First-principles data

formula; symmetry; case; expt.; method; result
orthorhombic Ca2AuN; Cmcm; -; volume = 19.89 Å³/atom (diffraction); r2SCAN; atomic volume 20 A^3/atom
rhombohedral CaBi2S4; R-3m; -; -; LDA; "hole effective mass mh* harmonically averaged over directions 0.233 m₀; Voigt–Reuss–Hill shear modulus 32.67 GPa; Young's modulus (Voigt–Reuss–Hill average) 82.06 GPa; elastic stiffness coefficient c11 111.0 GPa; elastic stiffness coefficient c12 34.06 GPa"
hexagonal Sn2GePb; P-6m2; -; -; PBEsol; E_f 0.2 eV/atom
Fe5Pt2PdNi2; P4/mmm; +2.4% biaxial strain in the (100) plane; -; PBEsol; "c 18.43 Å; mass per unit volume 11.59 g/cm^3; average nearest-neighbor distance ⟨dNN⟩ 2.548 Å; minimum distance from Fe to its nearest neighbors 2.518 Å; distance from iron to the furthest atom in its first coordination sphere 2.689 Å; strain component in the direction normal to (100) -1.338 %"
cubic Ni4AgSe8; F-43m; +2.4% uniaxial deformation along [111]; -; HSE06; calculated bandgap 0.0 eV
monoclinic CoPtAl2; P21; +1.5% uniaxial deformation along [100]; -; PBEsol; magnetization M 0.2 μB per atom
tetragonal CrCo5; P4/mmm; -; -; r2SCAN; magnetization M 1.5 μB per atom
orthorhombic MgHg2Zn3Te6; Pmm2; pressurized to 4 GPa; -; HLE17; me* 0.12 m₀
monoclinic Sr2ZrBiO6; P21/c; +1.5% uniaxial deformation along [010]; -; r2SCAN; "average DOS within approximately ±0.4 eV of the Fermi level 0.206 states/eV per atom; E(ε) − E(0) 1.638 meV per atom; uniaxial stress (tension positive) 2.537 GPa"
VPO5; P4/nmm; -; -; TASK; calculated smallest direct gap 2.363 eV
tetragonal Sc4RuCo; I422; pressurized to 4 GPa; -; HSEsol; calculated bandgap 0.0 eV
Pt4NiCu5; P4/mmm; -1% biaxial strain in the (001) plane; -; PBEsol; "reflectance at 589 nm 64.69 %; real part of the complex refractive index at 589 nm 2.181; extinction coefficient k at 589 nm 3.819; real part of the complex refractive index at 193 nm 1.389; extinction coefficient k at 193 nm 1.658"